DFT results

MoW in Amm2 by PBEsol → volume 15.5 Å³ per atom
tantalum monophosphide (TaP) in No. 109, +1.6% (001) biaxial strain by r2SCAN → calculated band gap 0.00 eV [measured: unstrained TaP (I41md): band gap 0 eV (metallic, no gap)]
lithium cadmium indium selenide (LiCdInSe₃) in No. 8 by r2SCAN → static permittivity 9.1
1T-tantalum(IV) selenide in No. 164, uniaxial strain ε = +1% along [11̄00] by r²SCAN+rVV10 → density of states within about 0.2 eV of the Fermi level 0.527 states/eV per atom, mean Fermi velocity 5.168 10⁵ m/s, energy relative to the unstrained cell 0.982 meV/atom, uniaxial stress, positive in tension 1.297 GPa